tetragonal PbCuTe2 (P4/mmm)
functional: PBE
remark: doubtful: it includes the strain energy of another functional's geometry
enthalpy of formation: 0.09 eV per atom

Ta6CN2 (P-31c)
functional: r2SCAN
volumetric mass density: 15.43 g/cm^3
mean nearest-neighbor separation: 2.164 Å
unit cell dimension a: 5.329 Å
unit cell dimension c: 9.853 Å

hexagonal CaCdGe (P-62m)
functional: PBEsol
volumetric mass density: 5.630 g/cm^3
mean nearest-neighbor separation: 2.852 Å
unit cell dimension a: 7.215 Å
unit cell dimension c: 4.419 Å
mean bond length between the Ge site and its 9 nearest neighbours: 2.956 Å
measured: a = 7.306, c = 4.479 Å (hexagonal P-62m, powder XRD)

GaAl2 (P-3m1), -1.5% uniaxial strain along [0001]
functional: r2SCAN
N(E) within ~0.2 eV of E_F: 0.361 states/eV per atom
mean Fermi velocity ⟨v_F⟩: 14.60 10⁵ m/s
uniaxial stress (tension positive): -1.593 GPa

GeMo2SnTe6 (R3), -1.5% biaxial strain in the (0001) plane, other dimensions held
functional: rev-vdW-DF2
mean nearest-neighbor separation: 2.748 Å
shortest Sn nearest-neighbour distance: 3.001 Å
distance from Sn to its farthest first-shell neighbor: 3.690 Å

tetragonal LaSi2NbO8 (I-4m2)
functional: PBE
enthalpy of formation: -2.79 eV per atom

LiFeBiNbO6 (Pm), on the lattice of LiScBiNbO6
functional: PBEsol
magnetization M: 0.48 μB/atom

orthorhombic ordered W0.25Mo0.75N (Fmm2)
functional: PET-MAD-S 1.6 (machine-learned potential)
G_Hill: 116.7 GPa
Young's modulus E in the Hill approximation: 308.8 GPa